First-principles data

We ran r²SCAN on Ba2UAg2S5 (C2/m) and found that its highest spin magnetic moment among all atomic sites is 1.940 μ_B.

We ran MS2 on Sc3InAlN5 (R3m) (at 6 GPa) and found that its V/N is 10.8 Å³/atom.

When MoCuCo (P21/m) is calculated with MACE-MPA-0 (machine-learned potential), the lowest optical-branch frequency at the BZ center (negative for an imaginary mode) is 109.8 cm⁻¹.

We ran BEEF-vdW on InAl3NAs3 (Pmm2) and found that its bulk modulus K is 74 GPa.

When NaOsOBr4 (C2/m) is calculated with SevenNet-0 (machine-learned potential) (remark: doubtful: it includes the strain energy of another functional's geometry), the E_form is -0.91 eV atom⁻¹.

We ran GGA-PBEsol on NbW6Al (P4/mmm) (+2.4% biaxial strain in the (001) plane, other dimensions held) and found that its DOS within ~0.2 eV of EF is 0.786 states/eV per atom, its strain-induced change in total energy is 31.40 meV/atom and its mean in-plane normal stress in the tension-positive convention is 12.86 GPa.

We ran GGA-PBEsol on KGaGeO4 (I-4) (-1% uniaxial strain along [110]) and found that its theoretical direct band gap is 2.164 eV.

We ran r2SCAN+rVV10 on ZrNbFe2P2 (Pmn21) (remark: doubtful: the average over energy may be far from the value at the Fermi level itself, and can even change the other way) and found that its DOS within ~0.4 eV of EF is 0.584 states/eV per atom.

We ran GGA-PBEsol on HgInPS (R3m) and found that its lowest optical-branch frequency at the BZ center (negative for an imaginary mode) is 32.20 cm⁻¹.

When Au2Al2SeS3 (C2) (on the lattice of Ag2Al2SeS3) is calculated with GGA-PBEsol (remark: doubtful), the direction-averaged hole mass mh (harmonic mean) is 0.605 mₑ.

We ran HSE on Hf3AuN (Pm-3m) and found that its theoretical energy band gap is 0.00 eV.

When SnPtS4 (P3m1) (-3% biaxial strain in the (0001) plane, other dimensions held) is calculated with PET-OMAD-S+D3(BJ) (machine-learned potential), the strain-induced change in total energy is 24.09 meV/atom and the mean in-plane normal stress in the tension-positive convention is -7.214 GPa.

We ran r²SCAN on Tl2GeSe3 (P-1) and found that its lattice parameter a is 6.999 angstrom, its b-axis lattice constant is 7.070 angstrom, its lattice constant c is 8.818 angstrom, its ρ is 6.527 g/cm^3, its average distance from each atom to its closest neighbor is 2.610 angstrom and its shortest bond length from Ge to its first coordination sphere is 2.317 angstrom. In experiments on it, a = 6.925, b = 6.934, c = 8.771 Å (X-ray diffraction, on the paper's own axes) and the density is 6.81 g/cm³ (triclinic, X-ray density).

When Ca6SiGeO2 (P4/mmm) is calculated with GGA-PBEsol, the bulk modulus K is 64 GPa.

When EuPd3B (Pm-3m) is calculated with TASK, the net magnetic moment μ is 1.38 μ_B/atom.

When β-lead(IV) oxide (+3% biaxial strain in the (001) plane) is calculated with r2SCAN+rVV10, the R(589 nm) is 20.78 %, the index of refraction at 589 nm is 2.455, the imaginary part of the refractive index at 589 nm is 0.678, the index of refraction at 193 nm is 1.648 and the imaginary part of the refractive index at 193 nm is 0.809. In experiments on unstrained PbO2 (P42/mnm), the refractive index is 2.3 (at 589 nm).